First-principles data

| Crystal | Symmetry | System | measured | Functional | Remark | Result |
|---|---|---|---|---|---|---|
| Ga$_7$Gd$_{24}$BO$_{48}$ | No. 8 | - | - | r2SCAN | the magnetic order is undecided | net magnetic moment μ 0.35 μB per atom |
| UPt2Si | Cmcm | - | - | r2SCAN | - | formation energy -0.93 eV/atom |
| LaAg(CO3)2 | C2/c | - | - | PBEsol ΔSCF, scaled to measurement | - | estimated position of the lowest-energy 4f–5d absorption of trivalent cerium 3.72 eV |
| In$_3$Ca$_7$O$_2$ | No. 65 | - | - | r2SCAN | - | mass density 3.85 g/cm³; ΔE vs. competing phases -4 meV atom⁻¹; cohesive energy 3.70 eV/atom; total density of states (TDOS) at E$_F$ 0.29 per eV per atom |
| Ir$_2$MoTi$_3$(010) surface | No. 65 | - | - | r2SCAN | - | specific surface energy 2.42 J/m2 |
| CdZnTe2 | I-42d | - | - | r2SCANh | - | formation energy -0.61 eV/atom |
| Fe$_4$Zr$_3$Si$_4$(100) surface | No. 71 | slab: large | - | RPBE | - | DFT (RPBE) adsorption energy for H* -1.018 eV |
| HfCa$_6$O$_8$ | No. 225 | $\mathrm{Ca_{i}}$ | - | r2SCAN, against HSE06's band edges | - | trap depth of the deepest defect level, relative to the nearest band edge 0.50 eV |
| WYO$_4$ | No. 65 | - | - | r2SCAN+U | - | formation energy -2.91 eV/atom |
| GaCsS$_3$ | No. 14 | - | band gap 2.78 eV (powder, optical absorption edge) | HSE06 | - | computed direct band gap 3.71 eV |
| Hf$_3$ScN$_2$ | No. 164 | $\mathrm{N_{i}}$ | - | r2SCAN | - | binding energy (BE) of one additional N atom 3.98 eV; volume change on inserting one N atom -2.6 Å3; total magnetic moment of the cell with one extra N atom relative to the pristine cell 2.58 Bohr magnetons |
| AlY$_2$Ge$_3$(100) surface | No. 62 | - | - | r2SCAN | - | workfunction 4.12 eV |
| Y$_{12}$Si$_5$S$_{28}$ | No. 143 | - | Y6Si2.5S14 (alloy, hexagonal, P63): band gap 2.4 eV | HSE06 | - | computed VBM–CBM gap 2.50 eV |
| Nb$_2$Ti$_2$SiC$_3$ | No. 194 | - | - | r2SCAN | - | volume 11.9 Å³/atom |
| PtTa(201) surface | No. 123 | - | - | r2SCAN | - | specific surface energy 2.70 J/m2 |
| Ce3Au2Sb3 | P63/mmc | (10-13) surface | - | r2SCAN | - | specific surface energy 0.92 J/m2 |
| Sr2SiS4 | P21 | - | - | r2SCAN+rVV10 | - | modulus of rigidity (G) 20 GPa; E-modulus 52 GPa |
| Ti$_7$SiN$_8$ | No. 225 | - | - | r2SCAN | - | modulus of rigidity (G) 177 GPa; E-modulus 441 GPa |
| PbTm2Se4 | I-42d | - | - | r2SCAN+rVV10 | 4f moments left out | net magnetic moment μ 0.00 μB per atom |
| Rh$_4$La$_2$Sb$_3$(111) surface | No. 64 | slab: large | - | r2SCAN | - | E$_{ads}$(N) from r2SCAN -0.62 eV; E$_{ads}$(O) from r2SCAN -1.82 eV; nitrogen adsorption energy minus oxygen adsorption energy with the r2SCAN meta-GGA functional 1.201 eV |
| AlScN$_2$ | No. 33 | - | - | r2SCAN | - | high-frequency dielectric constant ε$_∞$ (r2SCAN) 5.36 |
| SrRuF6 | P-1 | - | - | r2SCAN | the magnetic order is undecided | maximum atomic magnetic moment μ$_{max}$ 1.16 Bohr magnetons; μ_0M_s 0.00 T; energy by which FM order is favored over the best competing order 0.0 meV per magnetic atom |
| Rh$_6$Nb$_7$(10$\bar{1}$4) surface | No. 166 | - | - | r2SCAN | - | specific surface energy 2.45 J/m2 |
| ReW$_2$Ti(011) surface | No. 71 | - | - | PBEsol | - | specific surface energy 3.63 J/m2 |